First-principles data

crystal	space group	case	method	remark	result	experimental value
MgCeSn	I4/mmm	(100) in-plane biaxial strain of +3%, no out-of-plane cell relaxation	r2SCAN	-	DOS within ~0.2 eV of EF 0.422 states/eV per atom; spin polarisation in the vicinity of the Fermi level 33.79 %; maximum local spin moment 1.066 μ_B; elastic strain energy 17.66 meV atom⁻¹; mean in-plane stress σ∥ (positive = tensile) 3.152 GPa	unstrained MgCeSn (Pnma): ordered moment 1.45 μB (for Ce, 2 K, neutron powder diffraction)
Ti₃Pd₅	P4/mmm	(001) in-plane biaxial strain of +3%, no out-of-plane cell relaxation	MEAM (force field)	-	minimum optical phonon frequency ω_min at the Γ point (imaginary modes negative) 72.91 cm⁻¹	-
Zr2Ti2BiSb	I4mm	-	PBEsol	-	minimum optical phonon frequency ω_min at the Γ point (imaginary modes negative) 74.09 cm⁻¹	-
Ba₂LaRuO₆	P1̄	(100) plane strained biaxially by -0.5%	HSE06	not the ground state	calculated bandgap energy 2.20 eV	-